First-principles data

| formula | space group | case | functional | volume per atom [Å³/atom] | observed |
|---|---|---|---|---|---|
| Sc6Pd6CuAl16 | Immm | - | r2SCAN meta-GGA | 16.4 | - |
| HfPt5Al2 | I4/mmm | - | r2SCAN meta-GGA | 15.2 | - |
| Sc9Pt10 | I4/m | - | r2SCAN meta-GGA | 18.3 | - |
| HfSi2N4 | No. 164 | - | r2SCAN meta-GGA | 11.2 | - |
| Cs11LiPd6I12Cl24 | No. 1 | - | HSEsol | 32.3 | - |
| lead dioxide | No. 225 | - | r2SCAN meta-GGA | 12.5 | PbO2 (P42/mnm): volume = 13.88 Å³/atom (diffraction) |
| KGa3Ge | No. 107 | - | r2SCAN+rVV10 | 21.3 | - |
| SrNb2O3 | No. 139 | - | r2SCAN meta-GGA | 14.2 | - |
| Rb5C6 | C2221 | - | r2SCAN+rVV10 | 37.8 | - |
| tantalum hemicarbide | No. 166 | - | r2SCAN meta-GGA | 13.9 | Ta2C (P-3m1): volume = 13.77 Å³/atom (293 K, diffraction) |
| Cs2HgTe | No. 225 | - | r2SCAN+rVV10 | 43.4 | - |
| Dy5Y3Pt2Al2 | No. 216 | - | r2SCAN meta-GGA | 25.9 | - |
| Ag2CdGeS4 | No. 33 | - | HSE06 hybrid DFT | 23.3 | - |
| Co3IrPd4 | No. 164 | - | r2SCAN meta-GGA | 13.5 | - |
| SrHf20Se12 | No. 10 | - | r2SCAN meta-GGA | 22.0 | - |
| Co2Ga2GeSb | No. 160 | - | r2SCAN meta-GGA | 15.8 | - |
| K2SrTh4Mg6P6N4S | No. 139 | - | r2SCAN+rVV10 | 21.4 | - |
| CaIn2P2 | No. 166 | - | HSE06+D3 | 23.6 | CaIn2P2 (P63/mmc): volume = 24.39 Å³/atom (90 K, diffraction) |
| aluminum phosphate | No. 2 | nonmagnetic calculation | r2SCAN+rVV10 | 13.8 | AlPO4 (P3121): volume = 12.89 Å³/atom (diffraction) |
| MoO2 | I41/a | - | r2SCAN meta-GGA | 11.0 | MoO2 (P21/c): volume = 10.96 Å³/atom (diffraction) |
| Cd3In3As2PSe3 | No. 25 | - | r2SCAN meta-GGA | 28.2 | - |
| CaCoSi2O6 pyroxene | - | - | r2SCAN+U | 11.1 | volume = 11.09 Å³/atom (diffraction) |
| scandium aluminate | No. 161 | - | DFT-LDA | 9.4 | ScAlO3 (Pnma): volume = 9.30 Å³/atom (diffraction) |
| NaSr2Y(CN2)4 | No. 2 | - | r2SCAN meta-GGA | 14.9 | - |